First-principles data

Within r2SCAN, AgPd12Cr3 [P4/mmm, #123] is found to have a largest on-site spin moment (sphere-integrated) of 3.45 μB.
Within r2SCAN, Fe2YSiB [I4mm, #107] is found to have a largest on-site spin moment (sphere-integrated) of 2.00 μB and an energy change from the most favourable altermagnetic order to the most favourable competing order of -217 meV per magnetic atom.
MnInO3 [P63/mmc] was studied in r2SCAN+U, where its largest on-site spin moment (sphere-integrated) equals 3.25 μB. In the lab, MnInO3 (hexagonal manganite, P63cm) shows an ordered moment of 3.25 μB (for Mn, 1.5 K, neutron powder diffraction).
Within r2SCAN, Al3Ru2Co [P4/mmm, #123] is found to have a largest on-site spin moment (sphere-integrated) of 0.72 μB.
Within r2SCAN, Pd3MnAs2 [P-1, #2] is found to have a largest on-site spin moment (sphere-integrated) of 3.64 μB.
Within r2SCAN+rVV10, C5H3CuN5O2 [C2/c, #15] is found to have a largest on-site spin moment (sphere-integrated) of 0.63 μB.
SnCoSc4 [C2/c, #15] was studied in r2SCAN, where its largest on-site spin moment (sphere-integrated) equals 0.43 μB.
PaRbSe2 [R-3m, #166] was studied in r2SCAN+rVV10, where its largest on-site spin moment (sphere-integrated) equals 1.36 μB.